First-principles data

[HSE06 hybrid DFT] Ga2SrN2 (space group R-3m, no. 166): formation energy from the elements = -0.45 eV per atom
[r2SCAN meta-GGA] ScTeCl (space group C2/m): optical dielectric constant = 6.01
[DFT (PBE)] CuGeAs (space group P2_13, no. 198): crystallographic density D_x = 6.61 g/cm^3, energy relative to competing phases = 165 meV atom⁻¹, cohesive energy = 3.27 eV per atom, D(E_F) = 0.41 per eV per atom
[r²SCAN, of the electrons alone, at long wavelengths] LaBaTlF6 (space group P-6, no. 174): RI = 1.686, birefringence = 0.022
[DFT (PBEsol)] OsAc3 (space group P-3m1, no. 164): crystallographic density D_x = 9.65 g/cm^3, D(E_F) = 1.27 per eV per atom
[r²SCAN+D4] I (space group Immm, no. 71), spin polarization neglected: crystallographic density D_x = 5.04 g/cm^3, D(E_F) = 0.495 per eV per atom [observed: I (orthorhombic, Cmce): density = 4.94 g/cm³ (293 K)]
[HSE06, of the electrons alone, at long wavelengths] TlIF4 (space group I4/mcm, no. 140): birefringence = 0.088, RI = 1.606
[r2SCAN meta-GGA] Ir4Ba3 (space group R-3m, no. 166): formation energy from the elements = -0.25 eV per atom
[r2SCAN meta-GGA] GaIr4Ge3 (space group Pm, no. 6): atomic volume = 15.7 A^3/atom
[anisotropic Eliashberg theory in r²SCAN] Tl2Sb (space group P-62m, no. 189): anisotropic Eliashberg T_c (r2SCAN) = 3.0 K
[r2SCAN meta-GGA] Tl6Si2O7 (space group R-3): atomic volume = 23.0 A^3/atom
[r²SCAN+rVV10] ThTiBr8 (space group P-43m): net magnetization = 0.00 μB/atom
[PET-MAD, by classical dynamics] MoLiCsO4 (space group P3, no. 143), element: Li, temperature: 600, vacancies: 2 (remark: an upper limit): log₁₀ D_tr of Li (or upper bound) at 600 K for a vacancy fraction of 2% on its sublattice (universal-potential MD) = -6.83 cm²/s, base-10 logarithm of the lithium ion conductivity (or its upper limit) at 600 K with 2% vacancies on the lithium sublattice from molecular dynamics using a universal machine-learning potential = -2.53 S/cm
[r²SCAN+rVV10] TlCs3F4 (space group Pm-3m, no. 221): formation energy from the elements = -2.63 eV per atom
[DFT (PBEsol)] SnCdMgLi (space group F-43m, no. 216), wavelength: 250, thickness: 10: lowest plasma energy E_p over electric-field directions = 6.87 eV, ratio of the second-largest to the largest principal plasma energy = 1, reflectance R at λ = 250 nm = 80 %, −Re(ε)/Im(ε) at a wavelength of 250 nm = 2.93, L* = 90, CIE a* = 0.00
[r2SCAN meta-GGA] GaLuGeO5 (space group Pbam, no. 55): crystallographic density D_x = 7.72 g/cm^3, energy relative to competing phases = 3 meV atom⁻¹, cohesive energy = 5.75 eV per atom
[r²SCAN+rVV10] CsPO3 (space group P2_1/c, no. 14): crystallographic density D_x = 3.90 g/cm^3, cohesive energy = 5.07 eV per atom
[r2SCAN meta-GGA] Cd2Pd2Sr (space group I4/mmm, no. 139), wavelength: 633, thickness: 10: lowest plasma energy E_p over electric-field directions = 4.34 eV, reflectance R at λ = 633 nm = 65 %, −Re(ε)/Im(ε) at a wavelength of 633 nm = 0.80, L* = 82, CIE a* = 1, b* color value (+ yellow, − blue) = 8
[PET-OMat, harmonic (on a structure that the potential relaxed and DFT didn't)] TaH (space group I-4m2, no. 119), element: H: lowest zone-center optical phonon frequency (MLIP, imaginary shown as negative) = 1126 cm-1, ω_max(Γ) (MLIP, no LO-TO splitting) = 1352 cm-1, MLIP-predicted frequency of the softest cell-doubling mode (negative for an unstable mode) = 102 cm-1, imaginary soft-mode frequency from an ML potential (most negative value, 0 if none) = 0 cm-1, highest phonon wavenumber calculated with a machine-learning force field = 1436 cm-1, average phonon frequency from a machine-learning interatomic potential = 721 cm-1
[r²SCAN+rVV10] La2H5 (space group P6_3/mmc, no. 194): spin polarization of the current (negative for minority spin) = 0.0 %, square root of the Fermi-surface average of v_F² = 3.57 10⁵ m/s, minimum plasma frequency over all directions = 1.74 eV, ρλ product = 31.3 10⁻¹⁶ Ω m², resistivity–mean free path product along the most favorable axis = 25.6 10⁻¹⁶ Ω m², worst-axis ρλ product = 56.6 10⁻¹⁶ Ω m²
[r2SCAN meta-GGA] CuScSi (space group P6_3/mmc, no. 194): crystallographic density D_x = 4.77 g/cm^3, cohesive energy = 4.85 eV per atom, D(E_F) = 0.392 per eV per atom [observed: CuScSi (TiNiSi type, Pnma): density = 4.81 g/cm³ (X-ray density, X-ray diffraction)]
[r2SCAN meta-GGA] FeSbS (space group P2_1/c, no. 14): atomic volume = 16.4 A^3/atom [observed: volume = 16.63 Å³/atom (diffraction)]
[HSE06 hybrid DFT] TaLiSiO5 (space group P2_1/c, no. 14): calculated minimum direct band gap = 5.55 eV
[r²SCAN+rVV10] TiK4Se4 (space group Pnma, no. 62): crystallographic density D_x = 2.97 g/cm^3, energy relative to competing phases = 14 meV atom⁻¹, cohesive energy = 3.61 eV per atom
[r2SCAN meta-GGA] Zr8P7 (space group Fm-3m, no. 225): width of the energy window where the principal components of Re ε differ in sign = 0.00 eV, metric chroma (C*) = 15, L* = 75, CIE a* = 4, b* color value (+ yellow, − blue) = 14, lowest plasma energy E_p over electric-field directions = 3.91 eV
[HSE06 hybrid DFT] BaSe2C2N2 (space group C2/c, no. 15): calculated energy band gap = 4.50 eV
[HSE06 hybrid DFT] α-V2O5 (space group Pmmn, no. 59): calculated energy band gap = 3.26 eV [observed: optical gap = 2.2 eV (orthorhombic, single crystal, optical absorption edge)]
[DFT (PBE)] MoRuSn3O4 (space group R3m, no. 160): crystallographic density D_x = 6.52 g/cm^3, energy relative to competing phases = 120 meV atom⁻¹, cohesive energy = 5.03 eV per atom
[r2SCAN meta-GGA] SnMgRb2O4 (space group P2/m, no. 10): formation energy from the elements = -1.97 eV per atom
[r²SCAN+rVV10] LaCuMgSe3 (space group Cmcm): formation energy from the elements = -1.51 eV per atom
[HSE06+D3] natrite (Na2CO3): atomic volume = 10.9 A^3/atom [observed: volume = 11.52 Å³/atom (diffraction)]
[r²SCAN+rVV10] AlCu2Li (space group Fm-3m, no. 225): formation energy from the elements = -0.19 eV per atom